Computed values

Compound & Symmetry & System & experiment & Theory & Remark & Result \\
\hline
tetragonal ordered HgS$_{0.6}$Te$_{0.4}$ & I-4m2 & on the lattice of Cd5S3Te2 & - & DFT-r2SCAN & - & mean nearest-neighbour distance 2.643 angstrom; mean bond length between the Hg site and its 4 nearest neighbours 2.665 angstrom \\
tetragonal Ca$_{2}$SrHf$_{2}$O$_{7}$ & I4/mmm & - & - & r2SCAN+D3(BJ) & without LO-TO splitting & highest phonon wavenumber at q = 0 (without LO–TO splitting) 770 cm⁻¹ \\
tetragonal ordered PbSe$_{0.5}$Te$_{0.5}$ & P4/nmm & - & PbSe0.5Te0.5 (alloy, Fm-3m): band gap = 0.3 eV (300 K, optical gap) & DFT-HSE06 & - & computed minimum vertical band gap 0.826 eV \\
BaSrC2O6 & P21/m & - & - & r2SCAN+rVV10 & - & atomic volume 14 Å³ per atom \\
rhombohedral ZrHgTe$_{2}$ & R-3m & on the lattice of ZrHgSe2 & - & DFT-r2SCAN & - & mean nearest-neighbour distance 3.027 angstrom; mean bond length between the Te site and its 3 nearest neighbours 2.870 angstrom \\
orthorhombic BeHgZnS$_{3}$ & Imm2 & +0.75% biaxial strain in the (100) plane & - & PET-OMAD-S (machine-learned potential) & - & atomic volume 19 Å³ per atom \\
B3 aluminium phosphide & - & -2.4% biaxial strain in the (111) plane & - & SevenNet-l3i5 (machine-learned potential) & - & atomic volume 20 Å³ per atom \\
AlB3As4 & R3m & - & - & PET-MAD-S 1.6 (machine-learned potential) & - & atomic volume 16 Å³ per atom \\